{"compound": "Cu4O5Ti", "space_group": "P21/m", "method": "the learned potential PET-MAD, at its own relaxed structure and not DFT's", "volume of the structure optimised with an ML potential alone [Å3/atom]": 13.34, "MLFF formation energy at the MLFF-optimized geometry [eV/atom]": -1.328, "energy above the convex hull after relaxation with a machine-learned potential alone [meV atom⁻¹]": 110}
{"compound": "CaNiO3", "space_group": "P63mc", "method": "r2SCAN", "total magnetic moment per atom [μ_B/atom]": 0.00}
{"compound": "CrF6PdRb", "space_group": "F-43m", "method": "r2SCAN+U fit to orders, mean field", "MFA Curie temperature from a fit to different magnetic orderings [K]": 230}
{"compound": "CsCdSb", "space_group": "P63/mmc", "method": "r2SCAN+rVV10", "calculated density [g cm⁻³]": 5.12, "cohesive energy Ec [eV/atom]": 2.15}
{"compound": "Cl7Cs3Fe2I2", "space_group": "C2/m", "method": "r2SCAN+U+rVV10", "calculated density [g cm⁻³]": 3.82, "signed distance to the hull of all other phases (positive above) [meV atom⁻¹]": 88}
{"compound": "Mo3Zr", "space_group": "Pm-3n", "method": "r2SCAN", "enthalpy of formation [eV/atom]": 0.26}
{"compound": "FLi7N2", "space_group": "Cm", "method": "r2SCAN", "enthalpy of formation [eV/atom]": -0.92}
{"compound": "GaPt3", "space_group": "I4/mcm", "method": "r2SCAN", "calculated density [g cm⁻³]": 18.16, "signed distance to the hull of all other phases (positive above) [meV atom⁻¹]": -38, "cohesive energy Ec [eV/atom]": 5.45, "total DOS at the Fermi energy [per eV per atom]": 0.53}
{"compound": "Cu2ReCl6", "space_group": "R-3", "method": "r2SCAN+rVV10", "enthalpy of formation [eV/atom]": -0.80}
{"compound": "CsFr2Te2", "space_group": "R-3m", "method": "HSE06", "computed minimum direct band gap [eV]": 2.13}
{"compound": "H4K2Pt", "space_group": "I4/mmm", "method": "DD-RSH-CAM with spin-orbit coupling", "computed bandgap difference (lowest direct − fundamental, DD-RSH-CAM) [eV]": 0.00}
{"compound": "AlCe3GaSi4", "space_group": "Amm2", "method": "r2SCAN", "remark": "the magnetic order is undecided", "total magnetic moment per atom [μ_B/atom]": 0.11}
{"compound": "LuNaS2", "space_group": "R-3m", "system": "gap: HSE06, wavelength: 589, thickness: 500", "method": "r2SCAN with independent particles and HSE06's gap, at 589 nm", "index of refraction at λ = 589 nm (if hν is below the direct bandgap)": 2.31, "birefringence Δn at 589 nm for a photon energy below the direct gap": 0.136}
{"compound": "FeLiNi2O4", "space_group": "I-4m2", "method": "r2SCAN+U", "largest atomic magnetic moment [Bohr magnetons]": 3.91, "magnetization [T]": 0.00, "min(E_non-FM) − EFM [meV per magnetic atom]": -131}
{"compound": "Pd2Si2Y", "space_group": "I4/mmm", "method": "r2SCAN", "computed band gap [eV]": 0.00, "lab value": "band gap = 0 eV (a metal, no gap)"}
{"compound": "Fe8O9", "space_group": "R-3", "method": "r2SCAN+U", "calculated density [g cm⁻³]": 5.42, "signed distance to the hull of all other phases (positive above) [meV atom⁻¹]": 43}